Within PBEsol, ScInN2 (space group P-3m1) is found to have an electron band mass of 0.39 m₀.
Within MACE-MPA-0 (machine-learned potential), TaNbO4 (space group P21/c) is found to have a lowest Γ-point phonon frequency excluding acoustic modes (imaginary reported as negative) of -84.78 cm-1.
Within LDA, Na5PF2 (space group P4/mmm) (under an applied pressure of 12 GPa) (remark: doubtful) is found to have a density of states N(E) averaged over approximately E_F ± 0.2 eV of 0.124 states/eV per atom.
Hf3TiN4 (space group R-3m) (+1% biaxial strain in the (0001) plane) was studied in optB88-vdW, where its density of states N(E) averaged over approximately E_F ± 0.2 eV equals 0.333 states/eV per atom, its energy relative to the unstrained structure equals 3.310 meV atom⁻¹ and its avg. in-plane stress (+ = tension) equals 4.455 GPa.
Sr2HfSnO6 (space group P4/m) was studied in SevenNet-0 (machine-learned potential), where its elastic modulus C44 equals 84.14 GPa, its Poisson's ratio (Voigt–Reuss–Hill average) equals 0.257, its aggregate compressional wave velocity V_P equals 6.178 km s⁻¹, its S-wave velocity of the polycrystalline material equals 3.535 km s⁻¹ and its Θ_D (elastic) equals 486.4 K.
Within PBEsol, a two-dimensional (2D) nanosheet of tantalum ditelluride is found to have an avg. NN distance r_NN of 2.781 Å, a separation of the outermost nuclei along the surface normal of 3.651 Å, a cell parameter a of 3.634 Å and an avg. NN distance at the Ta site (6 neighbors) of 2.781 Å.
Within LDA, ordered MgSi0.5Ge0.5O3 (space group R3) is found to have a lowest Γ-point phonon frequency excluding acoustic modes (imaginary reported as negative) of 251.8 cm-1, an ε_∞ (isotropic average) of 3.353, a zero-frequency electronic refractive index (directional average) of 1.831 and a n_e − n_o of -0.075.
Within PBE0, phosphorus tribromide (space group P63) ((0001) in-plane biaxial strain of -1%) is found to have a calculated band gap E_g of 4.66 eV.
LaCu (space group Pm-3m) (in the unit cell of LaAg) was studied in r2SCAN+rVV10, where its density of states N(E) averaged over approximately E_F ± 0.2 eV equals 0.811 states/eV per atom and its average v_F equals 5.358 10⁵ m/s.
Within PBEsol, Mg4TeO7 (space group F-43m) (-2.4% biaxial strain in the (001) plane) is found to have a calculated band gap E_g of 0.74 eV.
Within MACE-MPA-0 (machine-learned potential), CSi3 (space group P-4m2) (remark: doubtful: it relaxed to a cell whose proportions differ from the given one's by over 8%) is found to have a K_0 of 110 GPa.
Within r2SCAN, rock-salt InN (space group Fm-3m) is found to have a K_0 of 188 GPa. When InN (Fm-3m) is measured, the bulk modulus is 170 GPa (rocksalt).
Within PET-OMat-S (machine-learned potential), Föppl-structure lithium peroxide (ε_[11-20] = +1.6%, uniaxial) is found to have a volume per atom of 8.3 Å³/atom. Experimentally, unstrained LiO (P63/mmc) has a volume of 8.47 Å³/atom (diffraction).
MgBi2SnO6 (space group Cm) (at 5 GPa) was studied in PBE, where its maximum distance from Bi to its first-shell neighbors equals 2.549 Å and its volume strain ε_V equals -5.787 %.
Within optB86b-vdW, CrTiCN (space group Pm) is found to have a calculated band gap E_g of 0.00 eV.
ordered Sn0.125Si0.375Ge0.5 (space group P-43m) was studied in PBEsol (remark: doubtful: the gap is so narrow that the bands may be inverted), where its electron band mass equals 0.08 m₀.
MoZr2TiSi8 (space group Amm2) was studied in r2SCAN, where its crystallographic density D_x equals 4.954 g/cc, its avg. NN distance r_NN equals 2.525 Å, its cell parameter a equals 7.215 Å, its cell parameter along the b axis equals 3.597 Å, its unit-cell edge length c equals 14.23 Å and its avg. NN distance at the Mo site (10 neighbors) equals 2.676 Å.
GeSb2Se2Te2 (space group Imm2) was studied in revTPSS (remark: doubtful: it includes the strain energy of another functional's geometry), where its ΔE_f equals -0.11 eV per atom.
Within PBE+D3(BJ), AlBNP (space group P-6m2) is found to have a ΔE_f of -0.46 eV per atom.
Ge3Si5 (space group R3m) was studied in LDA (remark: doubtful: it includes the strain energy of another functional's geometry), where its ΔE_f equals 0.02 eV per atom.
Within PET-OMat-S (machine-learned potential), tungsten diarsenide (space group C2/m) (ε_[100] = -1.5%, uniaxial) is found to have an energy relative to the unstrained structure of 2.472 meV atom⁻¹ and a uniaxial stress (tension positive) of -3.095 GPa.
PdAu5Al6 (space group C2/m) was studied in MACE-MPA-0 (machine-learned potential), where its volume per atom equals 17.0 Å³/atom.
TaMo3S8 (space group P-6m2) was studied in PBE (remark: doubtful), where its density of states N(E) averaged over approximately E_F ± 0.4 eV equals 0.174 states/eV per atom.
ordered Ge0.25Si0.75 (space group P3m1) ((10-10) in-plane biaxial strain of -2%) was studied in PBE, where its volume per atom equals 20.6 Å³/atom.
KLaHf2O6 (space group I-42m) was studied in PBE, where its calculated direct band gap equals 4.090 eV.
Within rigid-ion Morse (force field), ordered Zr0.5Ti0.5O2 (space group P-4m2) (under an applied pressure of 6 GPa) is found to have a volume per atom of 10.7 Å³/atom.
Within WC, CsLaTe2 (space group R-3m) (remark: doubtful: it includes the strain energy of another functional's geometry) is found to have a ΔE_f of -1.47 eV per atom.
Within PBE, tetragonal Mn3Ga (ε_[100] = +2%, uniaxial) is found to have a calculated band gap E_g of 0.00 eV. In experiments on unstrained Mn3Ga (tetragonal DO22, I4/mmm), the band gap is 0 eV (a metal, no gap).
Within PBE, ordered MnHgS1.5Se0.5 (space group R3m) (remark: not the ground state) is found to have a maximum spin magnetic moment on a single atom of 4.133 Bohr magnetons.
BaNbO2S (space group P4/mmm) was studied in LDA, where its density of states N(E) averaged over approximately E_F ± 0.2 eV equals 0.263 states/eV per atom, its G_H equals 73.33 GPa, its isotropic Young's modulus in the Voigt–Reuss–Hill (VRH) scheme equals 188.6 GPa, its elastic modulus C11 equals 298.1 GPa, its elastic modulus C12 equals 153.3 GPa and its elastic modulus C13 equals 47.92 GPa.
Within MEAM (force field), FeCoNi (space group P3m1) (ε_[0001] = -1%, uniaxial) is found to have a volume per atom of 11.3 Å³/atom.
Rb3NaV2O7 (space group C2221) was studied in PBE+U, where its volume per atom equals 19.7 Å³/atom.